DFT results

vdW-DF2 gives PbHgTe$_{2}$ (space group P4/mmm) a V/N of 37 Å3/atom.
GGA-PBEsol gives Ca$_{2}$PdIrIn (space group Pmmm) a V/N of 22 Å3/atom.
r2SCAN-L gives BaGaO$_{3}$ (space group Pm-3m) a V/N of 13 Å3/atom.
r2SCAN+D3(BJ) gives V$_{3}$ZrS$_{3}$Se$_{5}$ (space group Cm) a V/N of 21 Å3/atom.
GGA-PBEsol predicts that Ti$_{2}$PtNiSi$_{2}$ (space group R3m) has a V/N of 15 Å3/atom.
SevenNet-l3i5 (machine-learned potential) gives Ti$_{3}$GaC (space group Pm-3m) a V/N of 15 Å3/atom.
rigid-ion Morse (force field) predicts that BaAl$_{2}$O$_{4}$ (space group P6$_{3}$22) (+2.4% [0001] uniaxial strain) has a V/N of 15 Å3/atom. Measurements on unstrained BaAl2O4 (P6322) find a volume of 14.82 Å³/atom (diffraction).
r2SCAN meta-GGA gives Ni$_{2}$Mo$_{3}$O$_{8}$ (space group P6$_{3}$mc) (ε$_{biax}$ = -2% in the (0001) plane) (remark: doubtful: this method may have relaxed the cell to another structure than the given one) a V/N of 11 Å3/atom.
PET-MAD-S 1.6+D3(BJ) (machine-learned potential) gives MgCdHg$_{2}$Se$_{4}$ (space group R3m) a V/N of 28 Å3/atom.
PET-MAD-S 1.6 (machine-learned potential) predicts that TiRh$_{4}$Zn$_{2}$Ge (space group P4/mmm) (ε$_{biax}$ = +1% in the (001) plane) has a V/N of 14 Å3/atom.
SG4 predicts that YNi$_{5}$Al$_{2}$ (space group I4/mmm) has a V/N of 13 Å3/atom.
PET-OMAD-S+D3(BJ) (machine-learned potential) gives C$_{2}$H$_{8}$N$_{2}$ (space group P2$_{1}$/c) (under 3 GPa) a V/N of 6 Å3/atom. In the lab, C2H8N2 (P21/c) at ambient pressure shows a volume of 7.22 Å³/atom (296 K, diffraction).
PET-OMAD-S (machine-learned potential) predicts that Cs$_{2}$SO$_{3}$ (space group P-3m1) has a V/N of 23 Å3/atom.
GGA-PBEsol predicts that Nb$_{8}$Fe (space group I4/mmm) has a V/N of 17 Å3/atom.
r2SCAN meta-GGA gives ZrNbF6 (space group Fm-3m) a V/N of 18 Å3/atom.
MACE-MPA-0 (machine-learned potential) gives Gd$_{3}$Sn$_{7}$ (space group Cmmm) a V/N of 27 Å3/atom. Measurements on it find a volume of 25.91 Å³/atom (diffraction).
rVV10 gives α-O (space group C2/m) (under 3 GPa) a V/N of 13 Å3/atom.
PET-MAD-S 1.6 (machine-learned potential) gives La$_{2}$HfRh$_{4}$Si$_{3}$ (space group P-4m2) a V/N of 18 Å3/atom.
GGA-PBEsol gives SrCu2O2 (space group I41/amd) (-1% biaxial strain in the (100) plane) a V/N of 14 Å3/atom.
PET-OMat-S+D3(BJ) (machine-learned potential) gives C$_{2}$H$_{8}$N$_{4}$O$_{3}$ (space group P2$_{1}$/c) a V/N of 8 Å3/atom. Experiment gives C2H8N4O3 (P21/c) a volume of 8.65 Å³/atom (293 K, diffraction).
GGA-PBEsol predicts that Sn$_{6}$GeSi$_{5}$ (space group P3m1) has a V/N of 27 Å3/atom.
GGA-PBEsol gives Mg$_{2}$VO$_{3}$ (space group Immm) (-2% [010] uniaxial strain) a V/N of 9 Å3/atom.
PET-OMat-S (machine-learned potential) predicts that Ni4ZnGaN2 (space group P-6m2) has a V/N of 11 Å3/atom.
HSE06 hybrid DFT predicts that NbCo$_{2}$ (space group P6$_{3}$/mmc) (-1.5% [0001] uniaxial strain) (remark: doubtful) has a V/N of 13 Å3/atom. In experiments on unstrained NbCo2 (Fd-3m), the volume is 12.95 Å³/atom (diffraction).